Simulation summary

- Ag₃AuO₂ (space group R3̄m, #166): PBEsol theoretical band gap 0.39 eV
- AlCl₈Cu₂Sc (space group C2, #5): evGW0@PBEsol theoretical band gap 5.28 eV
- GaLiRh₂ (space group Fm3̄m, #225): HSE06 theoretical band gap 0.00 eV
- CrCuO₂ (space group Cmcm, #63), at 6 gigapascals: DD-r2SCANH theoretical band gap 2.80 eV [measured: CrCuO2 (R-3m) at ambient pressure: band gap = 3.2 eV]
- GeHf₂N₄ (space group I4̄2d, #122), uniaxial strain ∥ [001]: +2.4%, transverse dimensions constant: DD-RSH-CAM theoretical band gap 3.23 eV
- Cu₂GaS₄Sc (space group I4̄2m, #121): r²SCAN theoretical band gap 1.26 eV
- AlCaGaS₂Se₂ (space group P2₁, #4): HSE06 theoretical band gap 2.35 eV
- LuSc3B8 (space group P6/mmm): HSE06 theoretical band gap 0.00 eV
- BaILuO₆ (space group P312, #149): r2SCAN+D4 theoretical band gap 2.91 eV
- AlCu₂InO₁₆W₄ (space group C2, #5): LDA+U theoretical band gap 1.61 eV
- SSb₂Se₂ (space group C2/m, #12): rVV10 theoretical band gap 0.00 eV [measured: SSb2Se2 (alloy, Pnma): band gap = 1.25 eV (nanostructure, optical absorption)]
- GaIrRhZn (space group F4̄3m, #216), biaxially strained by -3% in the (110) plane: r2SCAN+SOC theoretical band gap 0.00 eV
- Ni4AuAl3 (space group P4/mmm): HSE06 theoretical band gap 0.00 eV
- Y3CuO6 (space group P2/m): DD-r2SCANH theoretical band gap 2.71 eV
- Co₄GaY (space group F4̄3m, #216): LDA (VWN) theoretical band gap 0.00 eV
- AgAuS (space group P2₁/m, #11), biaxially strained by +1% in the (100) plane: HSE06+D3(BJ) theoretical band gap 0.54 eV